Compound, Space group, Case, Theory, Remark, Result, experiment
monoclinic CHf₄N₃, C2/m, -3% biaxial strain in the (001) plane, PBE, -, mean density of states in a window of roughly ±0.2 eV centred on EF 0.243 states/eV per atom; mean in-plane stress σ∥ (positive = tensile) -18.74 GPa, -
tetragonal YPO₄ (yttrium phosphate), I4₁/amd, on the lattice of ScPO4, PBE, -, calculated electronic band gap 6.35 eV, "unstrained YPO4 (I41/amd): optical gap = 8.55 eV (powder, 7 K, exciton peak in VUV luminescence excitation spectrum)"
cubic As₃In₄N, P-43m, -, MACE-MPA-0 (machine-learned potential), -, G_Hill 18.13 GPa; VRH-averaged elastic modulus E 49.43 GPa; stiffness matrix element C11 77.58 GPa; stiffness matrix element C12 51.34 GPa; stiffness matrix element C44 22.52 GPa; Hill-averaged Poisson ratio 0.363, -
rhombohedral La₂O₆PbTi, R-3, at 4.5 GPa, PBE0, -, calculated direct band gap 3.876 eV, -
cubic perovskite potassium cadmium fluoride, -, -, PBE0@PBE, -, calculated electronic band gap 5.84 eV, -
trigonal SSe₇SnW₃, P3m1, -1.6% biaxial strain in the (0001) plane, GFN1-xTB (tight binding), doubtful: it relaxed to a cell whose proportions differ from the given one's by over 8%, average volume per atom 18.7 Å³ per atom, -
V4SSe7, P3m1, -, PBE+D3(BJ), -, average volume per atom 18.5 Å³ per atom, -
orthorhombic O₉Pb₃SnTi₂, Cmmm, at 4.5 GPa, LAK, -, average volume per atom 12.7 Å³ per atom, -
alpha-ferrous sulfate, -, -, PBE, -, maximum local spin moment 3.344 μB, "ordered moment = 4.1 μB (CrVO4 type, for Fe)"
monoclinic VOF₃ (vanadium oxytrifluoride), P2₁/c, -1.5% biaxial strain in the (010) plane, PBE+D3(BJ), -, average volume per atom 13.7 Å³ per atom, "unstrained VOF3 (P21/c): volume = 13.02 Å³/atom (183 K, diffraction)"
monoclinic S₆SnZn₄, Cc, -, revPBE+D3(BJ), -, calculated direct band gap 1.423 eV, -
tetragonal CoSi₂TaZr, I-4m2, -2% biaxial strain in the (001) plane, PET-OMat-S (machine-learned potential), -, average volume per atom 15.4 Å³ per atom, -